First-principles data

Within EAM (force field), Mg₂Ni (space group Fm3̄m) is found to have a volume of 22.2 Å³ per atom. Measurements on Mg2Ni (P6222) find a volume of 17.25 Å³/atom (diffraction).

ScPb2TaO6 (space group Pmm2) (+1% biaxial strain in the (001) plane) was studied in PBEsol, where its longest distance from Sc to its first shell of neighbours equals 2.159 Å and its strain normal to the (001) plane equals -1.094 %.

Within PBE, Mn₂AlP₂ (space group Cmmm) is found to have a formation energy of -0.03 eV per atom.

Within r2SCAN, BaZrO₂Se (space group P4/mmm) is found to have a volume of 19.7 Å³ per atom.

Within r2SCAN, TiVAl2 (space group Pmmm) (on the lattice of TiVSi2) is found to have a density of states within about 0.2 eV of the Fermi level of 0.677 states/eV per atom and a mean Fermi velocity of 3.996 10⁵ m/s.

Li₅TaO₅ (space group C2/m) (-1.6% uniaxial deformation along [100]) was studied in optB88-vdW, where its calculated smallest direct gap equals 3.797 eV.

Within PET-OMAD-S (machine-learned potential), ZrSiC₂ (space group P6₃mc) is found to have a lowest optical phonon at the zone centre (negative if imaginary) of 31.60 cm⁻¹.

tetragonal PbTiO₃ (space group P4mm) (+2% isotropic strain within the (001) plane) was studied in PBEsol, where its hole mass (harmonic mean over directions) equals 0.483 m_e.

ScInO3 (space group R-3) (-0.5% biaxial strain in the (0001) plane) was studied in PBEsol, where its strain normal to the (0001) plane equals 0.409 %.

MoAl (space group Cmmm) was studied in r2SCAN, where its lowest optical phonon at the zone centre (negative if imaginary) equals 93.05 cm⁻¹.

AgNa₃O₂ (space group R3̄m) was studied in PBE+U+D3(BJ) (remark: without LO-TO splitting), where its highest zone-center phonon frequency equals 491 cm⁻¹.

Within PBEsol+D3, In₂Al₄AsPSb₄ (space group P3m1) (+3.38% shear, axes [11̄00] and [112̄0]) (remark: doubtful: it includes the strain energy of another functional's geometry) is found to have an energy relative to the unstrained cell of 2.482 meV/atom.